Crystal & Space group & System & Theory & Volume [Å³/atom] & expt. \\
\hline
B1 Ga3 In1 P5 & R3m & (11$\bar{2}$0) biaxial strain, ε = -2.25% & r2SCAN meta-GGA & 19.0 & - \\
rock-salt tantalum nitride & - & P = 5 GPa & r2SCAN meta-GGA & 10.5 & TaN (P6/mmm) at ambient pressure: volume = 11.31 Å³/atom (diffraction) \\
Mg3 S5 Se1 Zn3 & P1 & - & DFT (PBEsol) & 21.4 & - \\
Hf3 Y4 & I4/mmm & - & DFT-LDA & 25.0 & - \\
CoNiCu6 & P4/mmm & - & r2SCAN meta-GGA & 11.4 & - \\
Ag1 Al3 In2 Se8 & P$\bar{4}$ & - & r2SCAN meta-GGA & 26.6 & - \\
InGa6N7 & R3m & - & DFT (PBEsol) & 11.9 & - \\
Al5 Ru1 Ti1 & P4/mmm & (001) biaxial strain, ε = -3% & DFT (PBEsol) & 15.3 & - \\
Ag1 Au1 Pt3 & Cm & atomic ordering with R3m symmetry & PET-MAD-S 1.6 (machine-learned potential) & 16.1 & - \\
Co5 Ta1 & Cmmm & magnetic moments reversed on every other (100) plane & DFT (PBEsol) & 11.0 & - \\
Cu4 Pd1 & P4$_{2}$/m & (001) biaxial strain, ε = +1.2% & r2SCAN meta-GGA & 12.3 & unstrained Cu4 Pd1 (P42/m): volume = 12.44 Å³/atom (diffraction) \\
simple hexagonal tin & - & - & DFT-LDA & 26.0 & Sn (I41/amd): volume = 27.06 Å³/atom (298 K, diffraction) \\
H6 Mg2 Ru1 & Fm$\bar{3}$m & - & r²SCAN-L & 7.9 & - \\
Mn1 Na2 O4 Rb1 & I$\bar{4}$ & - & PET-OMat-S (machine-learned potential) & 17.6 & - \\
Cd1 Pb3 Sn1 Te5 & R3m & (0001) biaxial strain, ε = +1.6% & r2SCAN meta-GGA & 33.4 & - \\
Al1 B2 N2 P1 & P3m1 & - & TPSS & 9.5 & - \\